Formula; Symmetry; System; Functional; Remark; Result; experiment
CoFe; P-6m2; (11-20) surface, 7.3 Å film; GGA-PBE; -; vacuum work function 3.4 eV; -
ScAlGa2N4; R3m; neutral Al-on-Ga antisite (site 1 of 2), under +0.8% of biaxial strain in the (0001) plane, 32-atom cell; HSE; -; "computed widest gap in the density of states around EF 2.441 eV; computed energy gap between occupied and unoccupied states 2.441 eV"; -
α-LiAlO2; R-3m; neutral Al vacancy, 64-atom cell, from the pure elements; r²SCAN; -; energy of formation 12.7 eV; -
monoclinic HfPtSe2Te2; Pm, monoclinic; sheet, 2L; PBE+D3(BJ); -; cleavage energy Ecl 0.5 J/m2; -
monoclinic SnGeS3Se; C2/m, monoclinic; point defect As_S (next to 1 Ge and 2 Sn), 1-in-12 replacement; r²SCAN; -; "lattice constant a 12.60 Å; b lattice parameter 7.063 Å; lattice parameter c 7.498 Å; average of the 3 shortest interatomic distances from the doping site 2.631 Å; ΔV_atom/V_atom 1.082 %"; -
(110)-oriented B1 PbS surface; -; t_film = 12.5 Å; GGA-PBE; -; IP 4.4 eV; PbS (Fm-3m): ionisation energy = 5 eV (photoemission threshold)
(11-20)-oriented rhombohedral AlBN2 surface; R3m, rhombohedral; t_film = 7.1 Å; PW91; -; CBM depth below vacuum 2.8 eV; -
rhombohedral ZnSiN2; R3m, rhombohedral; point defect Cu_Zn, 1-in-7 replacement; GGA-PBE; -; "lattice constant a 3.071 Å; lattice parameter c 15.74 Å; average of the 4 shortest interatomic distances from the doping site 1.998 Å; ΔV_atom/V_atom -0.623 %"; -
trigonal EuZn2As2; P-3m1, trigonal; -; PBE+D3(BJ)+U; -; maximum site-projected spin moment 6.719 μB; ordered moment = 7.33 μB (single crystal, for Eu, 4 K, single-crystal neutron diffraction)
α-quartz SiO2; P3121; (10-10) surface, 10.0 Å film; DFT-LDA; -; CBM depth below vacuum 4.0 eV; SiO2 (phase not stated): electron affinity = 0.9 eV
tetragonal CaPbTe2; P4/mmm, tetragonal; neutral point defect H_i, 32-atom supercell, elemental reference states; MACE-MPA-0 (machine-learned potential); -; energy of formation 1.2 eV; -
(001)-oriented tetragonal CuAl4 surface; I4/m, tetragonal; t_film = 5.9 Å; GGA-PBEsol; -; surface energy γ 1.1 J/m2; -
monoclinic Al9In3S14; Pm, monoclinic; -; GGA-PBEsol; -; "crystallographic density Dx 3.432 g/cm3; mean NN distance 2.411 Å; lattice constant a 9.289 Å; b lattice parameter 3.472 Å; lattice parameter c 16.08 Å; conventional unit-cell parameter β 104.9 degrees"; -
quaternary Heusler MnCoNiSn; -; -; GGA-PBE; -; lattice constant a 6.040 Å; -
Sn5Si7; P3m1; neutral Si vacancy (site 2 of 7), 36-atom cell, Sn-rich; SevenNet-l3i5 (machine-learned potential); -; energy of formation 1.2 eV; -
(110)-oriented orthorhombic AuCu2Al surface; Pmmm, orthorhombic; t_film = 8.8 Å; GGA-PBEsol; -; "mean NN distance 2.581 Å; slab thickness d between the centres of the outermost atoms 6.915 Å; shortest interatomic distance 2.524 Å"; -
TaP; P-6m2; -; LDA (VWN); -; density of states within about 0.2 eV of the Fermi energy 0.163 states/eV per atom; -
monoclinic Zn2InGa3Te8; C2, monoclinic; -; PET-MAD-S 1.6 (machine-learned potential); -; formation enthalpy -0.5 eV atom⁻¹; -
Al4AsSb3; I-42m; neutral Sb vacancy (site 2 of 2), 32-atom cell, from the pure elements; PET-OMat-S (machine-learned potential); doubtful; energy of formation 3.3 eV; -
(110)-oriented tetragonal FeCoO2 surface; P4/mmm, tetragonal; t_film = 8.5 Å; GGA-PBEsol; not the ground state; "spin polarization P close to the Fermi level -84.30 %; maximum site-projected spin moment 3.681 μB"; -
(10-10)-oriented hexagonal MoN surface; P63/mmc, hexagonal; t_film = 7.4 Å; GGA-PBEsol; -; surface energy γ 2.4 J/m2; -
(001)-oriented diamond cubic Si surface; -; H-passivated thin film, t = 13.6 Å; HSE; -; computed band gap Eg 1.7 eV; bulk Si (cubic, Fd-3m): band gap = 1.11 eV
(11-20)-oriented hexagonal Co2AsI surface; P-6m2, hexagonal; t_film = 10.8 Å; GGA-PBEsol; -; vacuum work function 4.6 eV; -
rock-salt BaO; Fm-3m, cubic; -; r²SCAN+D3(BJ); doubtful: it includes the strain energy of another functional's geometry; formation enthalpy -2.8 eV atom⁻¹; formation enthalpy = -553.5 kJ/mol, or -2.868 eV/atom
rhombohedral Ti2CO; R-3m, rhombohedral; neutral point defect V_C, simulation box of 28 atoms; GGA-PBEsol; -; "average displacement of first-nearest-neighbor atoms away from the defect site 0.085 Å; max. displacement of host atoms 0.089 Å"; -
Na10In2Se3S5; P1; -; vdW-DF-cx; -; "mh* (harmonic average over directions) 0.629 mₑ; mixing energy relative to Na5InS4 and Na5InSe4 in the P21/m structure 0.993 meV per atom"; -
(10-10)-oriented wurtzite AlN surface; -; t_film = 5.4 Å; DFT-LDA; -; CBM depth below vacuum 3.5 eV; AlN (P63mc): electron affinity = 1.9 eV
rhombohedral Ge3Sn; R3m, rhombohedral; -; GGA-PBE; -; volume per atom 27 Å³ per atom; -
orthorhombic Pt5Ga3; Cmmm, orthorhombic; -; vdW-DF-cx; -; density of states within about 0.4 eV of the Fermi energy 0.309 states/eV per atom; -
rock-salt NbC; Fm-3m; (001) surface, 6.7 Å film; MACE-MPA-0 (machine-learned potential); -; surface energy γ 1.7 J/m2; NbC (Fm-3m): mean surface energy = 2.35 J/m²
arsenopyrite (FeAsS); -; (010) surface, t_film = 14.0 Å; GGA-PBEsol; doubtful; IP 4.8 eV; -
Fe2AlO4 spinel; Fd-3m; -; rSCAN; doubtful: it includes the strain energy of another functional's geometry; formation enthalpy -2.2 eV atom⁻¹; -